First-principles data

r²SCAN predicts that Cs4NiO3 (space group P-1) has a magnetic moment per atom of 0.25 Bohr magnetons per atom.

In experiments on GaSb (F-43m), the highest zone-centre phonon is 226 cm⁻¹ (by Raman scattering, on a bulk sample). PBEsol predicts that 2H-GaSb (-1.2% uniaxial strain along [11-20]) (remark: without LO-TO splitting) has a top zone-centre optical mode of 224 1/cm.

PET-MAD-S 1.6 (machine-learned potential) predicts that Sr4AlSbO8 (space group C2/m) has an atomic volume of 13.6 Å³/atom.

r²SCAN gives Cs2CdF2Cl2 (space group P4/mmm) (remark: doubtful: it includes the strain energy of another functional's geometry) a ΔEf of -2.33 eV/atom.

PBE predicts that GeSiO4 (space group P2) has an effective mass of electrons of 0.52 m0.

PBEsol predicts that CdHgSSe (space group P3m1) (remark: without LO-TO splitting) has a top zone-centre optical mode of 256 1/cm.

PBEsol predicts that Ti3Co2NiSi3 (space group Amm2) (-3% uniaxial strain along [100]) has an a of 3.558 Å, a unit-cell edge length b of 10.45 Å, a lattice parameter c of 6.074 Å, a ρ of 5.951 g/cc, an average nearest-neighbour interatomic distance of 2.389 Å and a shortest Ti–neighbor distance in the first coordination shell of 2.527 Å.

LDA gives SnPbSSe (space group R3m) an elastic stiffness c44 of 55.33 GPa, a Hill-averaged Poisson ratio of 0.255, a longitudinal wave velocity of the polycrystalline aggregate of 3.889 km s⁻¹, a transverse elastic wave velocity in the polycrystal of 2.232 km s⁻¹ and a Debye temperature ΘD from the average sound velocity of 252.3 K.

LDA gives SrLaAuSi3 (space group Amm2) an atomic volume of 21.9 Å³/atom.

Measurements on GaN (P63mc) find a band gap of 3.3 eV (0 K, direct). HSEsol predicts that GaN has a theoretical smallest valence-to-conduction band gap at the same k-point of 3.186 eV.

PBE+D3(BJ) predicts that InVSe4 (space group Pmn2_1) (+1.6% biaxial strain in the (001) plane, other dimensions held) has an average nearest-neighbour interatomic distance of 2.524 Å, a shortest V–neighbor distance in the first coordination shell of 2.415 Å and a longest V bond length in the first coordination shell of 2.550 Å.

CHGNet 0.3.0 (machine-learned potential) predicts that Ti5VO10 (space group Amm2) has an atomic volume of 11.9 Å³/atom.